Computed values

formula, space group, system, method, remark, result, measured
A15 Ti₃Ir, -, -, r2SCAN, -, a-axis lattice constant 4.995 Å; density ρ 8.947 g/cm3; average distance from each atom to its closest neighbor 2.571 Å; shortest Ir–X distance (X in the first shell) 2.793 Å; distance from iridium to the furthest atom in its first coordination sphere 2.793 Å, a = 5.009 Å (A15)
Al₂NP, "R3m, #160", under 7.5 GPa, r2SCAN, -, a-axis lattice constant 3.387 Å; unit-cell edge length c 17.12 Å; density ρ 2.898 g/cm3; average distance from each atom to its closest neighbor 1.994 Å; shortest N–X distance (X in the first shell) 1.873 Å; distance from nitrogen to the furthest atom in its first coordination sphere 2.020 Å, -
Ta3P5, Cmcm, +1.5% biaxial strain in the (010) plane, r2SCAN, -, a-axis lattice constant 4.999 Å; b 11.30 Å; unit-cell edge length c 10.94 Å; density ρ 7.501 g/cm3; average distance from each atom to its closest neighbor 2.433 Å; shortest Ta–X distance (X in the first shell) 2.495 Å, -
Sc2AgGa3, Pmm2, at 12 GPa, r2SCAN, -, a-axis lattice constant 3.058 Å; b 4.292 Å; unit-cell edge length c 7.395 Å; density ρ 6.963 g/cm3; average distance from each atom to its closest neighbor 2.586 Å; shortest Ga–X distance (X in the first shell) 2.441 Å, -
BaSr₃Mg₂As₄, "Cm, #8", -, r2SCAN, -, a-axis lattice constant 16.71 Å; b 4.468 Å; unit-cell edge length c 8.010 Å; density ρ 4.156 g/cm3; average distance from each atom to its closest neighbor 2.869 Å; β (conventional cell) 90.72 °, -
Ba2SrO3, Immm, -1.5% uniaxial strain along [010], r2SCAN, -, a-axis lattice constant 3.826 Å; b 5.336 Å; unit-cell edge length c 11.61 Å; density ρ 5.749 g/cm3; average distance from each atom to its closest neighbor 2.642 Å; shortest Ba–X distance (X in the first shell) 2.672 Å, -
rhombohedral C3S, -, uniaxial [0001] strain of +1%, r2SCAN, -, a-axis lattice constant 7.104 Å; unit-cell edge length c 25.39 Å; density ρ 3.074 g/cm3; average distance from each atom to its closest neighbor 1.954 Å; shortest Si–X distance (X in the first shell) 1.622 Å; distance from silicon to the furthest atom in its first coordination sphere 1.660 Å, "unstrained Ca3SiO5 (R, R3m): a = 7.057, c = 24.974 Å (single crystal, stabilised with Sr); unstrained Ca3SiO5 (hexagonal, R3m): density = 3.224 g/cm³"
ordered Cd₀.₂₅Zn₀.₇₅O, "P-4m2, #115", uniaxial [001] strain of +1%, HSE06, -, a-axis lattice constant 3.291 Å; unit-cell edge length c 9.547 Å; density ρ 5.984 g/cm3; average distance from each atom to its closest neighbor 2.011 Å; shortest Zn–X distance (X in the first shell) 1.987 Å; distance from zinc to the furthest atom in its first coordination sphere 1.988 Å, -
NaLiH4O2BrI, Pm, at 4 GPa, r2SCAN, -, a-axis lattice constant 5.258 Å; b 4.148 Å; unit-cell edge length c 6.266 Å; density ρ 3.317 g/cm3; average distance from each atom to its closest neighbor 1.481 Å; shortest Li–X distance (X in the first shell) 1.925 Å, -
BaRh2Sn, R-3m, +0.75% uniaxial strain along [0001], r2SCAN, -, a-axis lattice constant 4.571 Å; unit-cell edge length c 16.90 Å; density ρ 7.524 g/cm3; average distance from each atom to its closest neighbor 2.792 Å; shortest Ba–X distance (X in the first shell) 3.177 Å; distance from barium to the furthest atom in its first coordination sphere 3.177 Å, -
SrCa₂Se₃, "Immm, #71", -, r2SCAN, -, a-axis lattice constant 4.272 Å; b 6.070 Å; unit-cell edge length c 12.83 Å; density ρ 4.039 g/cm3; average distance from each atom to its closest neighbor 2.982 Å; mean Se–neighbor distance (6 nearest neighbors) 3.028 Å, -
AgZnIn₂, "Amm2, #38", -, r2SCAN, -, a-axis lattice constant 4.345 Å; b 3.759 Å; unit-cell edge length c 10.20 Å; density ρ 8.028 g/cm3; average distance from each atom to its closest neighbor 2.735 Å, -
L12 Fe₃Ge, -, -, PBEsol, -, a-axis lattice constant 3.583 Å; density ρ 8.671 g/cm3; average distance from each atom to its closest neighbor 2.533 Å; mean Fe–neighbor distance (12 nearest neighbors) 2.533 Å, a = 3.66 Å (cubic L1_2 (ε1))
RbAgF₂, "R-3m, #166", -, r2SCAN, -, a-axis lattice constant 4.032 Å; unit-cell edge length c 21.07 Å; density ρ 3.886 g/cm3; average distance from each atom to its closest neighbor 2.214 Å, -
MgZrTiO₅, "Cmc2₁, #36", under 8 GPa, r2SCAN, -, a-axis lattice constant 3.826 Å; b 9.924 Å; unit-cell edge length c 9.988 Å; density ρ 4.263 g/cm3; average distance from each atom to its closest neighbor 1.923 Å; shortest Ti–X distance (X in the first shell) 1.796 Å, -
BaCdOPo, P63mc, -, r2SCAN, -, a-axis lattice constant 4.506 Å; unit-cell edge length c 13.50 Å; density ρ 6.641 g/cm3; average distance from each atom to its closest neighbor 2.453 Å; shortest Ba–X distance (X in the first shell) 2.657 Å; distance from barium to the furthest atom in its first coordination sphere 2.657 Å, -
tellurium(IV) oxide, "C2/c, #15", -, rVV10, -, a-axis lattice constant 7.193 Å; b 5.064 Å; unit-cell edge length c 5.414 Å; density ρ 5.487 g/cm3; average distance from each atom to its closest neighbor 1.963 Å; β (conventional cell) 101.6 °, "TeO2 (tetragonal, P41212): density = 6.018 g/cm³ (298 K, X-ray density)"
RbSiH₂, "C2, #5", (100)-plane biaxial strain: +2%, r2SCAN, doubtful: two programs disagree under PBEsol, a-axis lattice constant 11.72 Å, -
Ga2Al3As3Sb2, Imm2, -1.5% biaxial strain in the (001) plane, HSE06, -, a-axis lattice constant 4.092 Å; b 4.095 Å; unit-cell edge length c 29.76 Å; density ρ 4.586 g/cm3; average distance from each atom to its closest neighbor 2.517 Å; shortest As–X distance (X in the first shell) 2.473 Å, -
ordered ZnS₀.₅Se₀.₅, "P-4m2, #115", -, HSE06, -, a-axis lattice constant 3.935 Å; unit-cell edge length c 11.11 Å; density ρ 4.666 g/cm3; average distance from each atom to its closest neighbor 2.399 Å; shortest S–X distance (X in the first shell) 2.367 Å; distance from sulfur to the furthest atom in its first coordination sphere 2.368 Å, -
ScCoIr2B2, Cccm, +1% biaxial strain in the (010) plane, r2SCAN, -, a-axis lattice constant 5.236 Å; b 9.177 Å; unit-cell edge length c 6.074 Å; density ρ 11.61 g/cm3; average distance from each atom to its closest neighbor 2.283 Å; shortest Sc–X distance (X in the first shell) 3.000 Å, -
ScNbP₂, "R3m, #160", -, r2SCAN, -, a-axis lattice constant 3.569 Å; unit-cell edge length c 18.79 Å; density ρ 4.804 g/cm3; average distance from each atom to its closest neighbor 2.546 Å, -
calcite calcium carbonate, "R-3c, #167", -, HSE06, -, a-axis lattice constant 5.017 Å; unit-cell edge length c 17.13 Å; density ρ 2.671 g/cm3; average distance from each atom to its closest neighbor 1.503 Å; shortest Ca–X distance (X in the first shell) 2.373 Å; distance from calcium to the furthest atom in its first coordination sphere 2.373 Å, "a = 4.991, c = 17.062 Å (diffraction), density = 2.71 g/cm³ (trigonal (marble))"
TaRuCo, "P6₃/mmc, #194", uniaxial [0001] strain of -1.5%, r2SCAN, -, a-axis lattice constant 4.239 Å; unit-cell edge length c 5.204 Å; density ρ 13.98 g/cm3; average distance from each atom to its closest neighbor 2.499 Å; shortest Co–X distance (X in the first shell) 2.447 Å; distance from cobalt to the furthest atom in its first coordination sphere 2.772 Å, -
ordered GaAs₀.₂₅Sb₀.₇₅, "R3m, #160", -, r2SCAN, -, a-axis lattice constant 4.261 Å; unit-cell edge length c 41.71 Å; density ρ 5.463 g/cm3; average distance from each atom to its closest neighbor 2.577 Å, -
barium zinc oxide, "Cmcm, #63", (010)-plane biaxial strain: +3%, r2SCAN, -, a-axis lattice constant 3.584 Å; b 11.73 Å; unit-cell edge length c 6.132 Å; density ρ 6.045 g/cm3; average distance from each atom to its closest neighbor 2.197 Å; shortest O–X distance (X in the first shell) 1.985 Å, -
chalcostibite CuSbS2, Pnma, -, r2SCAN, -, a-axis lattice constant 6.083 Å; b 3.791 Å; unit-cell edge length c 14.56 Å; density ρ 4.934 g/cm3; average distance from each atom to its closest neighbor 2.328 Å; shortest Sb–X distance (X in the first shell) 2.439 Å, "a = 6.016, b = 3.797, c = 14.499 Å (diffraction, on the paper's own axes), density = 5.01 g/cm³ (chalcostibite, calculated from X-ray cell)"
ε-dititanium nitride, "P4₂/mnm, #136", -, r2SCAN, -, a-axis lattice constant 4.943 Å; unit-cell edge length c 3.028 Å; density ρ 4.927 g/cm3; average distance from each atom to its closest neighbor 2.075 Å, "a = 4.943, c = 3.036 Å (anti-rutile type, 298 K), density = 4.91 g/cm³ (X-ray density)"
NbW3, Immm, -, r2SCAN, -, a-axis lattice constant 3.193 Å; b 4.521 Å; unit-cell edge length c 9.053 Å; density ρ 16.38 g/cm3; average distance from each atom to its closest neighbor 2.754 Å; shortest W–X distance (X in the first shell) 2.750 Å, -
niobium(III) nitride, "I4₁md, #109", (001)-plane biaxial strain: +2.4%, r2SCAN, -, a-axis lattice constant 2.974 Å; unit-cell edge length c 10.20 Å; density ρ 7.872 g/cm3; average distance from each atom to its closest neighbor 2.262 Å; shortest Nb–X distance (X in the first shell) 2.262 Å; distance from niobium to the furthest atom in its first coordination sphere 2.272 Å, "unstrained NbN (fcc, Fm-3m): density = 8.47 g/cm³"
PbSi3CGe3, Pmm2, +3.6% biaxial strain in the (100) plane, r2SCAN, -, a-axis lattice constant 3.839 Å; b 7.901 Å; unit-cell edge length c 5.682 Å; density ρ 5.024 g/cm3; average distance from each atom to its closest neighbor 2.224 Å; shortest C–X distance (X in the first shell) 1.930 Å, -
MgCd₂Te₃, "Cmc2₁, #36", uniaxial [001] strain of -2.25%, r2SCAN, -, a-axis lattice constant 13.92 Å; b 8.038 Å; unit-cell edge length c 7.389 Å; density ρ 5.077 g/cm3; average distance from each atom to its closest neighbor 2.799 Å; shortest Mg–X distance (X in the first shell) 2.779 Å, -